K3NaSn3Se8 [P4/nbm] by r2SCAN+rVV10 -> atomisation energy per atom 3.32 eV/atom
LaAuSb2 [P4/nmm] by BLYP -> volume per atom 29 Å³/atom; vs measured: volume 25.66 Å³/atom (diffraction)
zhangpeishanite (BaClF) by vdW-DF3-opt2 -> a-axis lattice constant 4.364 Å, cell parameter along the c axis 7.204 Å; vs measured: a = 4.394 Å (PbFCl type)
O3-LiCoO2 by PBE0 -> polycrystalline shear modulus G 104 GPa, orientation-averaged Young's modulus 259 GPa, Poisson's ratio (polycrystalline average) 0.243, C11 421 GPa, C12 108 GPa, C13 64.6 GPa; vs measured: shear modulus 80 GPa (pulse-echo ultrasound), Young's modulus 191 GPa (nanoindentation), Poisson's ratio 0.24 (pulse-echo ultrasound)
ErPO4 [I4_1/amd] by revPBE+D3 (remark: without LO-TO splitting) -> highest Γ-point phonon frequency 1035 cm^-1; vs measured: highest zone-centre phonon 1060 cm⁻¹ (single crystal, 295 K, polarised Raman scattering)
HoAu2 [I4/mmm] by BEEF-vdW, with its ensemble's spread -> heat of formation -0.9 eV/atom
Na2CdSnS4 [C2] by RPBE -> heat of formation -0.8 eV/atom
KBO2 [R-3c] by r2SCAN meta-GGA -> heat of formation -2.5 eV/atom; vs measured: formation enthalpy -981.6 kJ/mol (298.15 K)